[SevenNet-0+D3(BJ) (machine-learned potential)] GeSi5N8 [Pm, #6], under biaxial strain of -0.8% in the (010) plane: volume = 10.6 Å³/atom
[DFT (PBE)] Tl2Ba2CuO6 [I4/mmm]: volume = 16.5 Å³/atom; vs lab value: Tl2Ba2CuO6 (Cmce): volume 15.87 Å³/atom (diffraction)
[r2SCAN meta-GGA] W2NiPt [Pmm2]: volume = 14.3 Å³/atom
[DFT (PBEsol)] GeSi2 [C2/m, #12], uniaxially strained by +1.2% along [100]: volume = 21.1 Å³/atom
[DFT (PBEsol)] CuNbO3 [R-3c, #167]: volume = 10.9 Å³/atom; vs lab value: CuNbO3 (C2/m): volume 13.54 Å³/atom (diffraction)
[SevenNet-0 (machine-learned potential)] PbSnO2S [I4mm]: volume = 16.8 Å³/atom
[DFT (PBE)] Mn3Ir2Al3 [P-6m2, #187]: volume = 15.3 Å³/atom
[DFT (PBE)] RhTe2 [Pa-3, #205]: volume = 23.2 Å³/atom; vs lab value: volume 22.27 Å³/atom (diffraction)
[PBE+D3(BJ)] WMoSSe3 [P3m1, #156], under biaxial strain of -1.5% in the (0001) plane: volume = 18.7 Å³/atom
[SevenNet-0+D3(BJ) (machine-learned potential)] CdZnCl4 [P2/m, #10]: volume = 23.6 Å³/atom
[DFT-LDA] ZrCl3 [P6_3/mcm, #193]: volume = 23.7 Å³/atom; vs lab value: ZrCl3 (C2/m): volume 40.84 Å³/atom (diffraction)
[PET-MAD-S 1.6 (machine-learned potential)] cubic diamond (C), P = 6 GPa: volume = 5.5 Å³/atom; vs lab value: C (Fd-3m) at ambient pressure: volume 5.67 Å³/atom (323 K, diffraction)
[r2SCAN meta-GGA] WVC2 [Pmm2, #25], under biaxial strain of -0.75% in the (100) plane: volume = 9.7 Å³/atom
[PET-OMat-S (machine-learned potential)] CrMn2Ni3P3 [Amm2], -2% biaxial strain in the (010) plane: volume = 11.2 Å³/atom
[GFN1-xTB (tight binding)] Ga2PAs [Pmn21]: volume = 23.2 Å³/atom
[PET-OMAD-S+D3(BJ) (machine-learned potential)] Sr2TiSnO6 [P4/mmm, #123]: volume = 12.3 Å³/atom
[r2SCAN meta-GGA] alpha-quartz GeO2: volume = 13.6 Å³/atom; vs lab value: volume 13.53 Å³/atom (diffraction)
[PET-OMAD-S (machine-learned potential)] Sn5Ge7Si4 [P3m1, #156]: volume = 25.4 Å³/atom
[DFT (PBEsol)] antiperovskite Mn3GaC [Pm-3m, #221], alternating spin-up and spin-down (111) planes: volume = 10.7 Å³/atom; vs lab value: Mn3GaC (Pm-3m): volume 11.83 Å³/atom (diffraction)
[r2SCAN meta-GGA] Cd3ZnSe4 [Pm, #6]: volume = 27.3 Å³/atom
[PET-MAD-S 1.6 (machine-learned potential)] GeSi7 [Cm], at 1 GPa: volume = 20.2 Å³/atom
[Stillinger-Weber (force field)] 10H-ZnS [P6_3mc, #186], under biaxial strain of +1% in the (10-10) plane: volume = 19.9 Å³/atom; vs lab value: unstrained ZnS (10-layer polytype, P63mc): volume 19.76 Å³/atom (diffraction)
[PBE+U] Mn4FeGaO7 [P63/mmc]: volume = 12.8 Å³/atom
[DFT (PBEsol)] C15 TiCo2, uniaxially strained by +3% along [001]: volume = 11.9 Å³/atom; vs lab value: unstrained TiCo2 (Fd-3m): volume 12.55 Å³/atom (diffraction)